DFT results

Crystal, Space group, System, Method, Result, lab value
CoYC, "P42/mmc, #131", (102)-oriented surface, GGA-PBEsol, WF 3.5 eV, -
Tm2S3, "P63/mcm, #193", -, r²SCAN, compression modulus 25 GPa, -
PtRh2V, "P4/mmm, #123", -, r²SCAN, compression modulus 266 GPa, -
Bi20Ag9CrNa10Cs40, "P-1, #2", -, HSE, calculated band gap Eg 0.8 eV, -
CoP, "P63/mmc, #194", -, r2SCAN+rVV10, V/N 12 Å³ per atom, CoP (Pnma): volume = 11.66 Å³/atom (diffraction)
Zr2Na2As2O, "I4/mmm, #139", -, r²SCAN, V/N 21 Å³ per atom, -
YReNSeF2, P-1, -, r2SCAN+rVV10, calculated density 6.79 g/cm^3; decomposition energy ΔEd (compound minus competing phases) 88 meV per atom; cohesive energy Ec 5.92 eV atom⁻¹, -
MoLi2Te3, "P-1, #2", -, r²SCAN, calculated density 5.25 g/cm^3; decomposition energy ΔEd (compound minus competing phases) 41 meV per atom; cohesive energy Ec 3.31 eV atom⁻¹; N(EF) 0.18 per eV per atom, -
AlInSi2S6, "P1, #1", -, r²SCAN, compression modulus 27 GPa, -
GaAsSe, "Pbam, #55", -, HSE, calculated band gap Eg 2.0 eV, -
L12 PtCo3, -, "double counting: fixed, bands: r2scan, kelvin: 600", "r2SCAN+DMFT at 600 K with a fixed double counting, paramagnetic", "Eg (DMFT, paramagnetic) 0.0 eV; largest dynamically screened local magnetic moment along a single axis in the paramagnetic phase (DMFT) 0.80 μ_B", -
GdNbSiN4, Pna21, -, r²SCAN, V/N 13 Å³ per atom, -
MnIrBe2, Fm-3m, -, r²SCAN, calculated band gap Eg 0.0 eV, -
Co2Sr3O6, "Ccce, #68", -, r2SCAN+U, V/N 14 Å³ per atom, -
Sc4Ba3O9, "R-3, #148", -, HSE, calculated Eg (direct) 5.37 eV; calculated density 5.33 g/cm^3; decomposition energy ΔEd (compound minus competing phases) -10 meV per atom, -
CrKTe2, "R-3m, #166", -, r2SCAN+rVV10, calculated density 4.95 g/cm^3; decomposition energy ΔEd (compound minus competing phases) -44 meV per atom; cohesive energy Ec 3.23 eV atom⁻¹, -
BiTaCl8, Pnma, (011) surface, r2SCAN+rVV10, γ_surf 0.1 J/m2, -
PbPt2RaFr3Sb3, "Pm, #6", -, r2SCAN+rVV10, heat of formation -0.6 eV atom⁻¹, -
CTeO5, "P-1, #2", -, r2SCAN+rVV10, calculated band gap Eg 2.5 eV, -
ordered Ta0.5Nb0.5Os4, "C2, #5", compare: mixture, RPBE against the same mixture relaxed again, RPBE energy relative to the mixture of competing phases 5 meV per atom, -
Ga2NbTiHf2, "Pmc21, #26", -, r²SCAN, heat of formation -0.4 eV atom⁻¹, -
MgCoS2, R3m, -, r²SCAN, heat of formation -1.0 eV atom⁻¹, -
In3F5, "Pm, #6", -, HSE, calculated Eg (direct) 3.19 eV, -
MnCoO3, "R-3, #148", -, r2SCAN+U, calculated density 5.55 g/cm^3; decomposition energy ΔEd (compound minus competing phases) -7 meV per atom, -